Calculated properties

crystal, symmetry, method, average volume per atom [Å³ per atom], expt.
Zn2InGaO5, "P63/mmc, No. 194", r²SCAN, 12, -
Ti3In, "Pm-3n, No. 223", r²SCAN, 18, -
LuAgSi, "P-62m, No. 189", r²SCAN, 19, -
Cs2NdNpO6, "Fm-3m, No. 225", r²SCAN, 18, -
La3Ag6In5, "Immm, No. 71", r²SCAN, 24, -
KCo(SeO4)2, C2/m, r2SCAN+U, 15, -
ScHf2Co, Pnma, r²SCAN, 20, -
C4H12N2O13Si6, "C2/c, No. 15", r2SCAN+rVV10, 10, volume 10.09 Å³/atom (diffraction)
Sc2MnZn16, R3m, r²SCAN, 15, -
PbPuV2O8, "C2/m, No. 12", r2SCAN+U, 16, -
Rb2NpO3, "Cmc21, No. 36", r²SCAN, 22, -
Nb2Ni3S8, "Pbam, No. 55", r²SCAN, 19, -
KVOCl4, "C2, No. 5", r2SCAN+rVV10, 23, -
Ba3SrMg2, "P4mm, No. 99", r²SCAN, 49, -
Nb6Mo3Mn, "P21/m, No. 11", r²SCAN, 17, -
Ca2GeS3, Immm, r²SCAN, 22, -
YbMnSb2, "P4/nmm, No. 129", r²SCAN, 25, -
Sr2Rh3ZnSb4, "P-4m2, No. 115", r²SCAN, 23, -
Rb2Sn2S5, "C2/c, No. 15", r2SCAN+rVV10, 28, -
antimony(V) fluoride (SbF5), "I4/m, No. 87", r2SCAN+rVV10, 13, -
FeCm3O6, "Cmc21, No. 36", r2SCAN+U, 15, -
C14H18F6N2O2, "P-1, No. 2", r2SCAN+rVV10, 8, "volume 8.96 Å³/atom (105 K, diffraction)"
Sc4Ti2In3N3, "C2/c, No. 15", r²SCAN, 16, -
AgBiCuF6, "C2/c, No. 15", r2SCAN+U, 15, -
Ca2MgPt2Sn3, "Cm, No. 8", r²SCAN, 22, -
Ba2Mn(AsO4)2, P-1, r2SCAN+U, 16, -
Sc2AuZn, "Pmmn, No. 59", r²SCAN, 19, -
Ca2PuBr6, "R-3, No. 148", r2SCAN+rVV10, 35, -
TiCuAu2, "Pmmm, No. 47", r²SCAN, 16, -
CrAlSi, "Fdd2, No. 43", r²SCAN, 13, -
C26H36Cd2N2S6, P-1, r2SCAN+rVV10, 11, -
LaGdPd2P2O2, "P4mm, No. 99", r²SCAN, 17, -